First-principles data

crystal; space group; case; theory; remark; result; experiment
FeOCl; Pmmn; on the r2SCAN+U+rVV10 structure; r²SCANh; -; calculated direct band gap 2.53 eV; -
MgFe2O4; Imma; -; DFT-LDA; -; total magnetic moment per atom 0.08 μB/atom; MgFe2O4 (spinel, Fd-3m): saturation moment per atom = 0.157 μB (extrapolated to 0 K)
MgAl2O4 spinel; -; single point on the r2SCAN geometry; AFQMC, under hydrostatic pressure; in a supercell of 14 atoms, carried to the infinite crystal by the RPA; compression modulus 207 GPa; bulk modulus = 202 GPa (spinel)
ErPt2; Fd-3m; -; MACE-MPA-0 (a learned potential that was trained on PBE), at its own relaxed structure and not DFT's; -; volume per atom 18.7 Å3/atom; volume = 18.11 Å³/atom (diffraction)
cubic perovskite LiBaF3; -; -; BLYP; -; static k value 21.1; static permittivity = 11.71 (cubic)
orthorhombic Cr3C2; -; -; PBE0; -; formation enthalpy 0.30 eV atom⁻¹; formation enthalpy = -21.008 kcal/mol, or -0.1822 eV/atom (298 K)
La2ZrS5; Pnma; on the r2SCAN structure; PBE0; -; calculated band gap 2.55 eV; -
Zn3In2S6; P3m1; -; HSEsol; -; volume per atom 21.0 Å3/atom; volume = 22.29 Å³/atom (diffraction)
chalcopyrite AgAlS2; -; -; BLYP; -; "lattice constant a 5.858 Å; c-axis lattice parameter 10.648 Å"; a = 5.707, c = 10.28 Å (chalcopyrite, 298 K)
chalcopyrite CuInTe2; -; -; PBE0; -; Debye temperature (ΘD) 205 K; Debye temperature = 195.1 K (low-temperature limit)
CrBr3; R-3; -; r²SCAN+D4; -; total magnetic moment per atom 0.75 μB/atom; saturation moment per atom = 0.75 μB
Tl2SeO4; Pnma; -; r²SCAN0; it relaxed far from the starting structure; compression modulus 21 GPa; -
ZnSO4·7H2O; P212121; -; HSEsol; -; "elastic stiffness coefficient c33 39.3 GPa; elastic stiffness coefficient c44 13.0 GPa; elastic stiffness coefficient c66 20.6 GPa"; -
L12 LuPt3; Pm-3m; -; PET-OMATPES (a learned potential that was trained on r²SCAN), at its own relaxed structure and not DFT's; -; volume per atom 16.6 Å3/atom; volume = 16.33 Å³/atom (diffraction)
AgAuTe4; P2/c; -; LAK; -; "lattice constant a 9.273 Å; cell length b 4.921 Å; c-axis lattice parameter 10.402 Å; interaxial angle β 123.65 °"; b = 4.478 Å (X-ray structure refinement, on the paper's own axes)
ZrPt; Cmcm; -; r²SCAN+D4; -; formation enthalpy -1.19 eV atom⁻¹; formation enthalpy = -190 kJ/mol
Cs2CuCl4; Pnma; -; r²SCAN0; -; compression modulus 14 GPa; bulk modulus = 15 GPa
Ba4Ru3O10; Cmce; -; r2SCAN meta-GGA; -; "rigidity modulus μ of the isotropic aggregate 48.6 GPa; isotropic Young's modulus 127 GPa; isotropic Poisson ratio ν 0.305; elastic stiffness coefficient c11 185 GPa; elastic stiffness coefficient c12 77.0 GPa; elastic stiffness coefficient c13 68.3 GPa"; -
NaAl11O17; P6_3/mmc; -; r²SCAN+rVV10; -; formation enthalpy -3.27 eV atom⁻¹; -
cubic perovskite RbMnF3; -; -; BLYP; -; volume per atom 16.4 Å3/atom; -
spinel ZnFe2O4; -; -; revPBE+D3; in its own antiferromagnetic order; total magnetic moment per atom 0.00 μB/atom; -
TlAsSe2; P2_1/c; -; DFT (PBEsol); -; "lattice constant a 6.166 Å; cell length b 23.408 Å; c-axis lattice parameter 12.359 Å; interaxial angle β 109.31 °"; -
CdI2-type CoBr2; -; -; PBE0; in its own antiferromagnetic order; total magnetic moment per atom 0.00 μB/atom; -
SrBi2Nb2O9; Cmc2_1; -; BEEF-vdW; -; formation enthalpy -2.32 eV atom⁻¹; -
A15 Nb3Al; -; -; DFT (PBE); -; lattice constant a 5.197 Å; a = 5.187 Å (Cr3Si type, as cast)
β-GeS2; P2_1/c; -; PBE0; it relaxed far from the starting structure; "lattice constant a 6.814 Å; cell length b 16.408 Å; c-axis lattice parameter 13.433 Å; interaxial angle β 91.85 °"; a = 6.695, b = 16.037, c = 11.423 Å (monoclinic layered, single crystal, 300 K, single-crystal X-ray diffraction, on the paper's own axes)
Ir2S3; Pbcn; -; vdW-DF3-opt2; -; volume per atom 15.8 Å3/atom; -
HfB2O5; P21/c; -; PBE0; -; volume per atom 8.5 Å3/atom; -
Ag2Nb(S2)(P2S6); Pnma; -; LAK; -; volume per atom 22.6 Å3/atom; volume = 20.92 Å³/atom (diffraction)
Cu3SbSe3; Pnma; -; HSEsol; -; formation enthalpy -0.27 eV atom⁻¹; formation enthalpy = -164 kJ/mol, or -0.2428 eV/atom (powder, 298 K, EMF)
Nd3Te4; I-43d; -; RPBE; -; formation enthalpy -1.39 eV atom⁻¹; -
Bi2Ga4O9; Pbam; -; r2SCAN meta-GGA; -; compression modulus 104 GPa; bulk modulus = 102 GPa (synchrotron powder XRD in diamond anvil cell)